Simulation summary

| formula | symmetry | system | method | calculated Eg [eV] | measured |
|---|---|---|---|---|---|
| WCaBa2O6 | C2/m, monoclinic | - | r2SCANh | 4.18 | WCaBa2O6 (I4/m): optical gap = 3.6 eV (at room temperature, from the onset of optical absorption) |
| Cs2Cd3S4 | Ibam | start: r²SCAN | GW (G0W0 from r2SCAN) | 3.54 | - |
| In11Rh3 | Pm, monoclinic | - | r2SCAN meta-GGA | 0.00 | - |
| KZn4Sb3 | P-6m2 | - | DFT (PBE) | 0.00 | - |
| CdI2-type VCl2 | - | - | HSE06 hybrid DFT | 4.34 | - |
| TlClO2 | P-421m, tetragonal | - | HSE06 hybrid DFT | 2.63 | - |
| IrCa4 | Fd-3m, cubic | - | r2SCAN meta-GGA | 0.00 | - |
| ordered KIn0.5Al0.5S2 | I-4, tetragonal | - | HSE06 hybrid DFT | 3.73 | - |
| AgAsO3 | C2/m, monoclinic | - | HSE06 hybrid DFT | 2.37 | - |
| TaNa3S4 | P-43m, cubic | - | HSE06 hybrid DFT | 4.29 | - |
| BiPt5La4 | P4/m, tetragonal | without spin polarization | DFT (PBE) | 0.00 | - |
| MoMg2N3 | Cmcm, orthorhombic | - | r2SCAN meta-GGA | 0.00 | - |
| Y2CaSe4 | Fd-3m, cubic | - | r2SCAN+rVV10 | 2.53 | - |
| SnCu2Tl2Se4 | C222, orthorhombic | - | HSE06 hybrid DFT | 1.28 | - |
| BiAgSe2 | P-3m1, trigonal | - | HSE06 hybrid DFT | 0.83 | - |
| PbO2 | Pnma, orthorhombic | - | r2SCAN+rVV10 | 0.16 | PbO2 (β, P42/mnm): optical gap = 1.7 eV |